DFT results

We ran MACE-MPA-0 (machine-learned potential) on CaNd2FeO6 in R-3 and found that its Hill shear modulus is 30.76 GPa, its VRH Young's modulus is 83.26 GPa, its elastic stiffness c11 is 194.2 GPa, its elastic stiffness c12 is 77.16 GPa, its elastic stiffness c13 is 34.48 GPa and its elastic stiffness c33 is 178.2 GPa.
When Hf3Ni2Si3 in Cmcm is calculated with PBEsol, the V/N is 14.9 Å³/atom. As measured, Hf3Ni2Si3 (Cmcm) has a volume of 15.35 Å³/atom (diffraction).
When RuHfB in P-62m is calculated with PBEsol, the ΔH_f is -0.79 eV atom⁻¹.
We ran PET-OMat-S (machine-learned potential) on Sn5Si3 in P-43m and found that its Hill shear modulus is 30.56 GPa, its VRH Young's modulus is 75.05 GPa, its elastic stiffness c11 is 75.43 GPa, its elastic stiffness c12 is 31.28 GPa, its elastic stiffness c44 is 38.00 GPa and its Poisson's ratio (Hill) is 0.228.
When TbN in Fm-3m is calculated with PBEsol (remark: doubtful), the DOS within ~0.2 eV of E_F is 1.989 states/eV per atom and the near-E_F spin polarization is -96.30 %.
When rutile GeO2 in P42/mnm is calculated with PBE, the elastic stiffness c33 is 495.3 GPa, the elastic stiffness c44 is 130.1 GPa, the Poisson's ratio (Hill) is 0.248, the longitudinal sound velocity v_l (polycrystalline) is 7.839 km s⁻¹, the transverse elastic wave velocity in the polycrystal is 4.537 km s⁻¹ and the Debye temperature (elastic) is 701.7 K. As measured, it has a C33 of 599.4 GPa (single crystal, ultrasonics), a C44 of 161.5 GPa (single crystal, ultrasonics), a Poisson's ratio of 0.26 (tetragonal), a longitudinal speed of sound of 8.56 km/s (rutile, 293 K, Hill average of single-crystal elastic constants, ultrasonic pulse), a transverse speed of sound of 4.9 km/s (rutile, 298 K) and a Debye temperature of 773.3 K (rutile, 293 K, from elastic constants, Hill average of single-crystal elastic constants, ultrasonic pulse).
When A15 GaV3 is calculated with BLYP, the V/N is 14.2 Å³/atom.
We ran LDA on Mg3Sb2 in P-3m1 (on the lattice of Mg3Bi2) and found that its bulk modulus K is 35 GPa. As measured, unstrained Mg3Sb2 (P-3m1) has a bulk modulus of 36.4 GPa (resonant ultrasound spectroscopy).
We ran vdW-DF-C09 on NbBiSr2O6 in P4/mmm (remark: doubtful: it includes the strain energy of another functional's geometry) and found that its ΔH_f is -2.53 eV atom⁻¹.
We ran r²SCAN on PdIrTi2Si4 in Pm (-1.5% strain applied along the [010] axis) and found that its V/N is 14.5 Å³/atom.
We ran MACE-MPA-0 (machine-learned potential) on Ni2CoSi6 in Immm ((001) in-plane biaxial strain of -0.5%) and found that its V/N is 13.2 Å³/atom.
We ran PBEsol on PbSnSe2 in R-3m (ε_biax = -3.6% in the (10-10) plane, all other strains zero) and found that its ⟨d_NN⟩ is 2.906 Å, its shortest bond length from Sn to its first coordination sphere is 2.889 Å and its maximum first-shell bond length around tin is 2.945 Å.
When Sn3Si4Ge7 in R3m is calculated with PBE, the ΔH_f is 0.09 eV atom⁻¹.
We ran PET-MAD-S 1.6 (machine-learned potential) on Zr3Hf3CN5 in P2/m and found that its frequency of the lowest Γ-point optical mode (negative values denote imaginary frequencies) is 104.7 1/cm.
When InAgF2Cl2 in P4mm (at 3 GPa) is calculated with PBE+D3(BJ), the volume change is -8.558 %.
We ran HSE06 on SnTiS4 in Pc (ε_biax = +2.4% in the (001) plane, all other strains zero) (remark: doubtful: the k-points may have missed a band edge, or a crossing of bands) and found that its calculated E_g is 0.64 eV.